Calculated properties

| compound | symmetry | method | ΔHf [eV atom⁻¹] | expt. |
|---|---|---|---|---|
| monoclinic TaGaSrO5 | C2/c | r2SCAN | -2.9 | - |
| MgZn4S5 | P3m1 | r2SCAN | -1.1 | - |
| Li2ZrN2 | P-3m1 | r2SCAN | -1.3 | - |
| monoclinic Sr6SeS5 | C2/m | r²SCAN+rVV10 | -2.5 | - |
| orthorhombic Sn3CaSe4 | Cmmm | r²SCAN+rVV10 | -0.9 | - |
| monoclinic NaAsS2 | P2_1/c | r2SCAN | -0.7 | - |
| monoclinic ZnCdTe2 | Cm | r²SCAN+rVV10 | -0.5 | - |
| hexagonal NiLaP | P6_3/mmc | r2SCAN | -1.3 | - |
| monoclinic RuBa2OF6 | Cc | r2SCAN | -3.2 | - |
| hexagonal CsCoCl3 (cesium cobalt trichloride) | P6_3/mmc | r²SCAN+U+rVV10 | -1.6 | - |
| trigonal Zn4MgTe5 | P3m1 | r²SCAN+rVV10 | -0.6 | - |
| hemimorphite (Zn4Si2O7(OH)2·H2O) | - | r2SCAN | -1.9 | formation enthalpy = -3865 kJ/mol for Zn4Si2H4O10 (298.15 K, melt solution calorimetry) |
| monoclinic Cr2Tm2C3 | C2/m | r2SCAN | -0.4 | - |
| monoclinic Bi7O5F11 | C2 | r2SCAN | -2.2 | - |
| ε-hafnium dihydride | - | r2SCAN | -0.5 | formation enthalpy = -142 kJ/mol (H2 reaction calorimetry at 334 K) |
| BiNiTeO6 | P-31c | r²SCAN+U | -1.2 | - |